{"compound": "Er₂S₅Zr", "space_group": "Pnma", "method": "DFT (r2SCAN)", "number of electrons in occupied 5d states per Er atom": 1.8, "number of electrons in occupied 4d states per Zr atom": 2.6, "number of electrons in occupied 3p states per S atom": 4.7, "occupied S 3p band centre relative to the VBM [eV]": -2.58}
{"compound": "Sc3RhPdGa3Ge", "space_group": "P-6", "method": "DFT (r2SCAN)", "E_form [eV atom⁻¹]": -0.9}
{"compound": "Co₆RhSc₁₂", "space_group": "Im-3", "method": "DFT (r2SCAN)", "dNN(Co–Co) [angstrom]": 2.14, "distance between the nearest scandium and cobalt atoms [angstrom]": 2.48, "distance between the nearest scandium and rhodium atoms [angstrom]": 3.10}
{"compound": "Fe₂Mn₃O₂₄P₆W", "space_group": "P1", "method": "r²SCAN+U", "mh* at 17° from [101] [m_e]": 4.2, "hole effective mass at 17° from the normal to the ac plane [m_e]": 7.7, "mh* at 4° from [10−1] [m_e]": 32}
{"compound": "B₃PdW₃", "space_group": "Cmcm", "method": "DFT (r2SCAN)", "cell volume per atom [Å³ per atom]": 11}
{"compound": "InRu₅V₄", "space_group": "P4/mmm", "method": "DFT (r2SCAN)", "cell volume per atom [Å³ per atom]": 14}
{"compound": "Pt₃Sr₃Zn₂", "space_group": "Cmcm", "method": "DFT (r2SCAN)", "resistivity–mean free path product along the worst axis [×10⁻¹⁶ Ω m²]": 43.1}
{"compound": "Ag₂SnSr₅", "space_group": "I4/mcm", "method": "DFT (r2SCAN)", "absorption cross section per unit volume of a small sphere in water from 400 to 700 nm [μm²/μm³]": 34, "absorption cross section per unit volume of a small sphere in water from 700 to 1350 nm [μm²/μm³]": 8.5}
{"compound": "AgAl11O17", "space_group": "Cmcm", "method": "DFT (r2SCAN)", "silver electric field gradient (Vzz) [×10²¹ V/m²]": 7.42, "asymmetry parameter η of the Ag EFG tensor": 0.47}
{"compound": "NiRhY₂", "space_group": "Amm2", "method": "DFT (r2SCAN)", "average Bader charge of Y [e]": 1.56, "average Bader charge of Ni [e]": -1.33, "average Bader charge of Rh [e]": -1.80}
{"compound": "KP₂S₇V", "space_group": "C2", "method": "DFT (r2SCAN)", "average on-site plus induced spin moment μs per V [μ_B]": 2}
{"compound": "vanadinite (ClO₁₂Pb₅V₃)", "method": "DFT (r2SCAN)", "theoretical smallest valence-to-conduction band separation at the same k-point [eV]": 3.22, "bandgap calculated with spin–orbit coupling (SOC) [eV]": 2.86, "measured": "band gap = 2.99 eV (powder, diffuse reflectance)"}